First-principles data

At the HISS level, SrCoS2O8 (C2/m) (on the lattice of BaCoS2O8) shows a net magnetization of 0.25 μ_B/atom. At the PBEsol level, InGa4P5 (R3m) shows a C13 of 40.05 GPa, a C33 of 165.3 GPa, a C44 of 41.26 GPa, a VRH Poisson's ratio of 0.254, a H_V (empirical estimate) of 7.084 GPa and a polycrystalline longitudinal sound velocity of 5.745 km s⁻¹. When unstrained MgAl2O4 (Fd-3m) is measured, the volume is 9.42 Å³/atom (diffraction). At the PET-OMAD-S (machine-learned potential) level, magnesium aluminate (Cmcm) (+1.5% uniaxial strain along [100]) shows a volume of 8.7 A^3/atom. According to r2SCAN+D3(BJ), Pt3S2Se4 (Cm) has a cell length a of 12.21 angstrom, a b-axis lattice constant of 3.666 angstrom, a c-axis lattice parameter of 8.224 angstrom, a density of 8.795 g/cm³, a nearest-neighbor distance averaged over all atoms of 2.449 angstrom and a β (conventional cell) of 98.12 °. At the r2SCAN level, PdNi₃Fe₂ (P4/mmm) shows a compression modulus of 195 GPa. At the PBEsol level, GaZnNb₄C₂ (P-6m2) shows a calculated band gap of 0.00 eV. At the r2SCAN level, Sb₂CrO₂Se₃ (I4/mmm) shows a formation energy of -0.69 eV atom⁻¹. According to HSE06, LiInMn2Sn2 (Imma) has a formation energy of -0.10 eV atom⁻¹. According to PBEsol, KHCl2 (I4/mcm) (remark: doubtful) has a hole effective mass (harmonic mean over directions) of 1.304 mₑ. At the r2SCAN level, wolframite-type scandium tantalate (P2/c) (-1% uniaxial strain along [010]) shows a volume of 11.6 A^3/atom. Measurements on NiSi (Pnma) find a volume of 12.15 Å³/atom (diffraction). According to BEEF-vdW, nickel monosilicide (Pmmn) has a volume of 11.7 A^3/atom. According to r2SCAN, Zn₂HgCdS₄ (P-42m) has a cell length a of 5.595 angstrom, a c-axis lattice parameter of 5.732 angstrom, a density of 5.293 g/cm³ and a nearest-neighbor distance averaged over all atoms of 2.399 angstrom. At the WC level, AuPtY₂ (P4/mmm) shows a formation energy of -1.04 eV atom⁻¹. At the r2SCAN level, WV₄Nb (F-43m) shows an electronic density of states near the Fermi level (within about 0.2 eV) of 0.412 states/eV per atom. At the PBEsol level, ScCdS₂ (R-3m) shows a lowest optical-branch frequency at the BZ center (negative for an imaginary mode) of 70.14 cm^-1. According to WC, Ni₃Ti₅ (P4/mmm) has an electronic density of states near the Fermi level (within about 0.2 eV) of 1.095 states/eV per atom. According to PBEsol, Mg2CoSn (P63/mmc) (+2% uniaxial strain along [11-20]) has an electronic density of states near the Fermi level (within about 0.2 eV) of 0.595 states/eV per atom, a ΔE vs. the undeformed cell of 2.887 meV per atom and a σ (uniaxial, tension positive) of 2.371 GPa. According to r2SCAN, LiHBrI (Pm) has an average distance from the Li site to its 10 nearest neighbors of 3.431 angstrom. At the PBEsol level, MgB2SiO6 (R-3) shows a n_∞ (orientational average) of 1.779 and a Δn (n_e − n_o) of -0.113. At the r2SCAN level, Tl₂Al₃P₃S₃ (Pm) (remark: without LO-TO splitting) shows a top zone-centre optical mode of 506 cm^-1. At the HSE06@PBE level, LaNaSe₂ (R-3m) shows a calculated band gap of 2.92 eV. According to r2SCAN, SnW₂Ti (Ama2) has a density of 13.22 g/cm³, a nearest-neighbor distance averaged over all atoms of 2.616 angstrom, a cell length a of 5.162 angstrom, a b-axis lattice constant of 7.201 angstrom, a c-axis lattice parameter of 7.218 angstrom and an average distance from the W site to its 14 nearest neighbors of 2.974 angstrom. According to MACE-MPA-0+D3(BJ) (machine-learned potential), bromosilane (Cmc2₁) (at 4 GPa) has a volume of 13.8 A^3/atom. At the SOGGA11 level, NaAu (Cmcm) shows a formation energy of -0.11 eV atom⁻¹. At the PBEsol level, Ga₅Sb₃N₆As₂ (P3m1) (on the lattice of Ga5Al3N6As2) shows a lowest optical-branch frequency at the BZ center (negative for an imaginary mode) of -41.55 cm^-1. In experiments on unstrained Au (Fm-3m), the volume is 16.96 Å³/atom (diffraction). According to PBEsol, gold (Fm-3m) (+1.5% uniaxial strain along [111]) has a volume of 17.1 A^3/atom. According to PBEsol, Ga₃In₃Lu₂N₈ (P3m1) has a hole effective mass (harmonic mean over directions) of 0.365 mₑ, a G_Hill of 55.26 GPa, a Hill Young's modulus E_H of 147.1 GPa, a C11 of 226.2 GPa and a C12 of 100.2 GPa. According to mBEEF, Hf₂YN₃ (P-3m1) has an electronic density of states near the Fermi level (within about 0.2 eV) of 0.236 states/eV per atom. At the r2SCAN level, Pt₃RhCa₂ (R-3m) (+6.75% shear strain between [1-100] and [0001]) shows a nearest-neighbor distance averaged over all atoms of 2.788 angstrom, a shortest bond length from Ca to its first coordination sphere of 3.069 angstrom and a maximum first-shell bond length around calcium of 3.314 angstrom. At the LDA level, ScAgZnAl (F-43m) (+3% biaxial strain in the (001) plane) shows a volume of 16.3 A^3/atom. Measurements on CdGeO3 (C2/c) find a volume of 13.41 Å³/atom (diffraction). According to optPBE-vdW, CdGeO3 ilmenite (R-3) has a volume of 11.9 A^3/atom. According to revTPSS, Rh₇Ru (Fm-3m) has a formation energy of 0.02 eV atom⁻¹.